monoclinic manganese metagermanate; r2SCAN (remark: not the ground state); largest spin moment on one atom 4.376 μB [experiment: ordered moment = 4.29 μB (for Mn, 4 K, neutron powder diffraction)]
Mn2Au3Al (space group P4mm), (110) surface, 4.8 Å film; PBEsol; largest spin moment on one atom 4.058 μB
VBr2I (space group Cmcm); r2SCAN+D3(BJ)-ATM; largest spin moment on one atom 1.953 μB
triclinic V2Se3 (space group P-1); HSE06 (remark: not the ground state); largest spin moment on one atom 2.063 μB
tetragonal Fe2HfF8(110) (space group I-42m), 10.4 Å thick; r2SCAN; largest spin moment on one atom 3.565 μB
orthorhombic Mg4Sc4CoNi (space group Cmmm); mBEEF (remark: doubtful); largest spin moment on one atom 1.433 μB
monoclinic CoC4N2H8O4 (space group C2/m); SOGGA; largest spin moment on one atom 2.597 μB
orthorhombic Cs2RbOCl (space group Cmcm), P atom occupying an O lattice site, substitution level 1/6; r2SCAN (remark: doubtful); largest spin moment on one atom 0.737 μB
orthorhombic GdYSc2O6 (space group Pmn2_1); PBEsol+SOC; largest spin moment on one atom 6.739 μB; largest orbital moment on one atom, in size 0.017 μB; energy of mixing from GdScO3 and YScO3 in the Pnma structure 0.262 meV/atom
V2CdBr6, 2D form; LDA; largest spin moment on one atom 2.770 μB
orthorhombic Ti3CrN4 (space group Cmmm); HSE06 (remark: doubtful); largest spin moment on one atom 2.620 μB
orthorhombic Li2FeBr4 (space group Cmmm); PBEsol; largest spin moment on one atom 3.499 μB
CuSeO4 (space group Pnma); HISS; largest spin moment on one atom 0.830 μB [experiment: ordered moment = 0.9 μB (for Cu, 7.2 K)]
trigonal zinc(II) sulfide (space group P3m1), Ir atom occupying a Zn lattice site (site 5 of 8), substitution level 1/24; r2SCAN+rVV10 (remark: doubtful: differences from other cells or methods may come from unequal k-meshes, smearings or other settings); largest spin moment on one atom 1.536 μB
CaF2 (space group Fm-3m), Zr substituting for Ca, 1 in 8; r2SCAN (remark: doubtful); largest spin moment on one atom 1.127 μB
orthorhombic UO2Br (space group Cmcm); r2SCAN+D3(BJ); largest spin moment on one atom 0.861 μB
orthorhombic copper metagermanate; r2SCAN+rVV10 (remark: not the ground state); largest spin moment on one atom 0.713 μB
SnZnCrSe4 (space group Imma); HSE03; largest spin moment on one atom 3.376 μB
Ca2FeMoO6 (space group P21/c), (010) surface, 5.5 Å film; PBEsol; largest spin moment on one atom 3.182 μB
trigonal CaMn2Bi2 (space group P-3m1); TM; largest spin moment on one atom 4.092 μB [experiment: ordered moment = 3.85 μB (for Mn, at 5 K, by neutron diffraction, on a powder)]
rhombohedral MnPt3O8 (space group R-3m), 2D form, N = 2 layers; PBEsol+SOC (remark: not the ground state); largest spin moment on one atom 2.803 μB; largest orbital moment on one atom, in size 0.025 μB
cubic CrAsTe(001) (space group P2_13), 12.5 Å thick; PBEsol; largest spin moment on one atom 2.930 μB
tetragonal IrCo5Ni(100) (space group I4mm), 5.1 Å thick; PBEsol (remark: doubtful: the cells may differ in a second way, such as a distortion that only some of them made, so their differences needn't come from the stated change); largest spin moment on one atom 1.904 μB
trigonal SrCoAsO6 (space group P312); r2SCAN; largest spin moment on one atom 1.337 μB